DFT results

PET-OMAD-S (machine-learned potential) gives AgCuIn (R3m, No. 160) a volume per atom of 17.0 Å3/atom.

r2SCAN gives alpha-gallium fluoride a G_Hill of 52.29 GPa, a Young's modulus (Voigt–Reuss–Hill average) of 115.9 GPa, an elastic stiffness c11 of 101.8 GPa, an elastic stiffness c12 of -16.20 GPa and an elastic stiffness c13 of 44.55 GPa.

MACE-MPA-0 (machine-learned potential) predicts that Heusler LiAg2Sn (Fm-3m) has a bulk modulus B_0 of 59 GPa.

GFN1-xTB (tight binding) gives AsGa4P2Sb (R3m, No. 160) a bulk modulus B_0 of 62 GPa.

revPBE+D3(BJ) gives chalcopyrite zinc germanium phosphide (I-42d, No. 122) a hole effective mass m_h* harmonically averaged over directions of 0.200 m_e, a G_Hill of 52.98 GPa, a Young's modulus (Voigt–Reuss–Hill average) of 132.2 GPa, an elastic stiffness c11 of 136.9 GPa and an elastic stiffness c12 of 61.91 GPa. In the lab, it shows a hole mass of 0.5 m_e (260 to 430 K, transport).

r2SCAN gives ε-iron (uniaxially strained by +1.5% along [11-20]) (remark: doubtful) a density of states N(E) averaged over approximately E_F ± 0.2 eV of 1.208 states/eV per atom and an average v_F of 3.673 10⁵ m/s.

MACE-MPA-0 (machine-learned potential) predicts that In4GeO8 (C2/m) (remark: without LO-TO splitting) has an ω_max(Γ) of 671 cm^-1.

r2SCAN+rVV10 predicts that Hf2NiSi4Zr (Pm, No. 6) has a volume per atom of 16.4 Å3/atom.

PBEsol predicts that PdPt (Pm-3m, No. 221) (at the lattice parameters of CoPd) has an average nearest-neighbor distance of 2.558 Å and a mean bond length between the Pt site and its 8 nearest neighbours of 2.558 Å.

PBE gives Cd4S3Se (R3m, No. 160) a hole effective mass m_h* harmonically averaged over directions of 0.314 m_e.

PBEsol gives Co5Cu3 (Fmm2) (-1.5% biaxial strain in the (010) plane) a cell parameter a of 4.854 Å, a length of lattice vector b of 8.214 Å, a c lattice constant of 8.450 Å, a theoretical density of 9.568 g cm⁻³, an average nearest-neighbor distance of 2.424 Å and a distance from copper to the closest atom in its first coordination shell of 2.416 Å.

r2SCAN predicts that FeO2SiSr (P4/mmm, No. 123) has a magnetic moment of 0.51 μ_B/atom.

PBE gives Cu7InO4 (P2/m, No. 10) a cell parameter a of 4.419 Å, a length of lattice vector b of 5.940 Å, a c lattice constant of 6.834 Å, a theoretical density of 5.856 g cm⁻³, an average nearest-neighbor distance of 1.919 Å and an angle β between the conventional lattice vectors a and c of 99.70 deg.

PBE+U gives Pt3V4O13 (R3m) a magnetic moment of 0.00 μ_B/atom.

PBEsol predicts that Ru2Si (Pnma, No. 62) (biaxial ε_∥ = -1%, (100) plane) has a volume per atom of 12.7 Å3/atom.

PBEsol gives Al2AsSb (P3m1) (-1% biaxial strain in the (0001) plane) an energy relative to the unstrained structure of 2.257 meV/atom and a mean in-plane stress (negative in compression) of -1.374 GPa.

PBEsol predicts that monoclinic AlNbO4 (C2/m) (+0.5% uniaxial strain along [001]) has a cell parameter a of 12.15 Å, a length of lattice vector b of 3.766 Å, a c lattice constant of 6.507 Å, a theoretical density of 4.313 g cm⁻³, an average nearest-neighbor distance of 1.864 Å and a distance from oxygen to the closest atom in its first coordination shell of 1.796 Å. When AlNbO4 (C2/m) is measured, a = 12.156, b = 3.735, c = 6.489 Å (X-ray powder diffraction, on the paper's own axes).

RPBE predicts that F8PdPt (C2, No. 5) has a calculated band gap E_g of 0.51 eV.

PBE predicts that ClI2Na3 (P-3m1, No. 164) (biaxial ε_∥ = +1.5%, (0001) plane) has an energy relative to the unstrained structure of 0.878 meV/atom and a mean in-plane stress (negative in compression) of 0.443 GPa.

PBEsol predicts that O6Sr2TiZr (I4/m, No. 87) has a calculated band gap E_g of 2.67 eV.

PBEsol gives Ga7BN8 (Pm) a volume per atom of 10.5 Å3/atom.

PBEsol predicts that AlBiO3 (R3m, No. 160) has a formation energy from the elements of -1.77 eV atom⁻¹.

PBE+D3(BJ) predicts that AlGa3O6 (Cm, No. 8) has a calculated E_g^dir of 2.909 eV. In the lab, Al0.5Ga1.5O3 (alloy, monoclinic beta, C2/m) shows a band gap of 5.15 eV (film, XPS energy loss onset).

PBE predicts that GaBP2 (R3m) has a m_e* of 0.32 m_e.

HSEsol predicts that LiCrO2 (C2/m) has a magnetic moment of 0.00 μ_B/atom.

PBEsol predicts that Li4O8SeTe (Amm2, No. 38) (biaxial ε_∥ = +1.5%, (001) plane) (remark: doubtful) has a hole effective mass m_h* harmonically averaged over directions of 2.711 m_e.

PET-MAD-S 1.6 (machine-learned potential) gives CN4Nb3V2 (Amm2, No. 38) (biaxial ε_∥ = +1.5%, (010) plane) an energy relative to the unstrained structure of 9.351 meV/atom and a mean in-plane stress (negative in compression) of 9.630 GPa.

WC gives CsF6HfTl (P3m1, No. 156) a m_e* of 0.90 m_e.

PBEsol predicts that LiAgFeNi3O8 (R3m) has a magnetic moment of 0.02 μ_B/atom.

PBE predicts that GeHf2Si (Pmmm, No. 47) (at the lattice parameters of Ti2SiGe) has a density of states N(E) averaged over approximately E_F ± 0.2 eV of 0.347 states/eV per atom.

r2SCAN+rVV10 gives a 2D sheet of Cr2FeI4InO4 (remark: not the ground state) a magnetic moment of 0.92 μ_B/atom.

LDA predicts that GeNi2Si (Pmc2_1, No. 26) (biaxial ε_∥ = -3%, (001) plane) has a density of states N(E) averaged over approximately E_F ± 0.2 eV of 0.252 states/eV per atom, an energy relative to the unstrained structure of 14.12 meV/atom and a mean in-plane stress (negative in compression) of -6.282 GPa.